Calculated properties

rhombohedral BaRhZn₂ (space group R3̄m, no. 166)
functional: PBEsol
K_0: 61 GPa

trigonal Be₃Zn₅S₇Se (space group P3m1, no. 156)
functional: optB88-vdW
remark: doubtful: it includes the strain energy of another functional's geometry
E_form: -0.99 eV per atom

tetragonal Mg₃Ti₂Ru (space group P4/mmm, no. 123), cell parameters taken from Mg₃Sc₂Ru
functional: TM
electronic density of states near the Fermi level (within about 0.2 eV): 1.031 states/eV per atom

rhombohedral WS₂, +3% [11̄00]/[112̄0] shear strain
functional: rev-vdW-DF2
min. optical phonon freq. at Γ (imag. as negative): 288.3 cm⁻¹
lattice thermal conductivity (κ_xx + κ_yy + κ_zz)/3 at 300 K: 120.2 W/m-K
κ_L perpendicular to c at 300 K: 178.7 W/m-K
directionally averaged lattice thermal conductivity at 300 K without isotope scattering: 160.5 W/m-K
experiment: unstrained WS2 (P63/mmc): thermal conductivity 53 W/(m K) (bilayer), thermal conductivity 124 W/(m K) (in the basal plane, 295 K)

Cd2Mg2STe3 (space group Pmm2)
functional: r²SCAN
directionally averaged hole effective mass (harmonic mean): 0.378 m0

tetragonal Rh₅Au₄ (space group I4/mmm, no. 139)
functional: HSE06
electronic density of states near the Fermi level (within about 0.4 eV): 0.832 states/eV per atom

cubic MgHfIrGa (space group F4̄3m, no. 216)
functional: WC
conduction-band effective mass: 1.40 m0

trigonal CV₂ (space group P3̄m1, no. 164), under uniaxial strain of +2% in the [0001] direction
functional: LDA
electronic density of states near the Fermi level (within about 0.2 eV): 0.539 states/eV per atom
mean magnitude of the group velocity on the Fermi surface: 2.018 10⁵ m/s

monoclinic Cu₂InAlO₄ (space group C2/m, no. 12)
functional: PBEsol
remark: without LO-TO splitting
top zone-centre optical mode: 706 cm⁻¹

orthorhombic Zr₄RuCu (space group Cmmm, no. 65), (100) plane strained biaxially by -0.5%
functional: HSE06
remark: without LO-TO splitting
top zone-centre optical mode: 239 cm⁻¹

orthorhombic LaScNiCu (space group Amm2, no. 38)
functional: LDA
volume: 19.0 A^3/atom

BaSrCaFeS6 (space group F-43m)
functional: PBEsol
remark: without LO-TO splitting
top zone-centre optical mode: 400 cm⁻¹

hexagonal CaRhP (space group P6₃/mmc, no. 194), cell parameters taken from CaAuP
functional: WC
electronic density of states near the Fermi level (within about 0.2 eV): 0.772 states/eV per atom
highest spin moment of any atom: 0.000 μ_B

monoclinic InAlGa₂TeSe₃ (space group Cm, no. 8), (100) plane strained biaxially by +1.6%
functional: B1WC
calculated smallest valence-to-conduction band gap at the same k-point: 1.144 eV

tetragonal SrIrAl₄Si₂ (space group P4/mmm, no. 123)
functional: HSE06
volume: 18.4 A^3/atom

tetragonal Pt₃AuZn₄ (space group P4/mmm, no. 123)
functional: PBEsol
K_0: 182 GPa

HfTi3Si2C6 (space group P3m1), -0.75% biaxial strain in the (0001) plane
functional: GLLB-SC
calculated band gap: 1.55 eV

NbTa2 (space group Fd-3m)
functional: PBEsol
K_0: 196 GPa

MnGa4 (space group Im-3m), -1% biaxial strain in the (111) plane
functional: MACE-MPA-0 (machine-learned potential)
highest Γ-point phonon frequency of the simulation cell: 266.7 cm⁻¹
E_strained − E_unstrained: 1.893 meV per atom
mean in-plane normal stress in the tension-positive convention: -1.712 GPa

tetragonal KNaAl₂Si₂ (space group P4mm, no. 99)
functional: LAK
remark: doubtful: it includes the strain energy of another functional's geometry
E_form: -0.10 eV per atom

tetragonal TiTaGe₂As₂ (space group P4mm, no. 99)
functional: LDA
volume: 16.2 A^3/atom

tetragonal AgCuZn₄ (space group P4/mmm, no. 123)
functional: LDA
volume: 15.9 A^3/atom

monoclinic ZnPbSn₂S₂Se₂ (space group P2/m, no. 10)
functional: HISS
calculated band gap: 0.00 eV

tetragonal LaY₄LiS₈ (space group I4̄, no. 82)
functional: r²SCAN
ε_∞ (isotropic average): 7.057
isotropically averaged refractive index n(λ → ∞): 2.656
n_e − n_o: 0.011

zinc-blende CaTe
functional: PBEsol
highest Γ-point phonon frequency of the simulation cell: 200.6 cm⁻¹

tetragonal Cd₂La₂Sb₂N (space group I4/mmm, no. 139)
functional: HSE06
electronic density of states near the Fermi level (within about 0.2 eV): 0.331 states/eV per atom
G_H: 31.30 GPa
Young's modulus (Voigt–Reuss–Hill average): 79.64 GPa
elastic tensor component C11: 92.19 GPa
elastic tensor component C12: 49.77 GPa
elastic tensor component C13: 29.78 GPa

trigonal TaNbSi₃C₅ (space group P3m1, no. 156)
functional: PET-OMat-S (machine-learned potential)
volume: 12.1 A^3/atom

trigonal InSnSb (space group P3m1, no. 156)
functional: r²SCAN
min. optical phonon freq. at Γ (imag. as negative): 75.24 cm⁻¹

Ga7AlN5As3 (space group P3m1)
functional: r²SCAN
E_form: -0.31 eV per atom

trigonal ZrVBr₆ (space group P3̄1m, no. 162)
functional: r²SCAN+D3(BJ)
E_form: -1.67 eV per atom

monoclinic Ca₃Sn₂PbTe₆ (space group C2/m, no. 12)
functional: r²SCAN-L
directionally averaged hole effective mass (harmonic mean): 0.096 m0
ΔE_mix vs. P4/mmm CaSnTe₂ and P4/mmm CaPbTe₂: 0.538 meV per atom

tetragonal Nb₂ReZn (space group P4/mmm, no. 123)
functional: r²SCAN
electronic density of states near the Fermi level (within about 0.2 eV): 0.636 states/eV per atom
mean magnitude of the group velocity on the Fermi surface: 3.899 10⁵ m/s